Calculated properties

Task: estimate the r2SCAN+D3 result for BaGa<sub>2</sub>H<sub>2</sub> [P-3m1].
Answer: atomic volume 17 A^3/atom
When it is measured, the volume is 17.40 Å³/atom (diffraction).

Task: estimate the DFT (r2SCAN) result for MoAl<sub>12</sub> [Im-3].
Answer: atomic volume 16 A^3/atom

Q: What does DFT (r2SCAN) give for Li2PbO3 [C2/c]?
A: The atomic volume is 11 A^3/atom.

Q: What does r2SCAN+rVV10 give for ordered In<sub>0.25</sub>Al<sub>0.75</sub>As [P-43m]?
A: The atomic volume is 24 A^3/atom.

Q: What does DFT (r2SCAN) give for LaZn<sub>2</sub> [Imma]?
A: The atomic volume is 22 A^3/atom.
Experiment gives LaZn2 (Imma) a volume of 23.00 Å³/atom (diffraction).

Q: What does DFT (r2SCAN) give for Ba(OH)Br [P63mc]?
A: The atomic volume is 24 A^3/atom.

Task: estimate the DFT (r2SCAN) result for NiPo<sub>2</sub> [P-3m1].
Answer: atomic volume 26 A^3/atom

Task: estimate the r2SCAN+rVV10 result for TlGa<sub>2</sub>VSe<sub>6</sub> [P1].
Answer: atomic volume 26 A^3/atom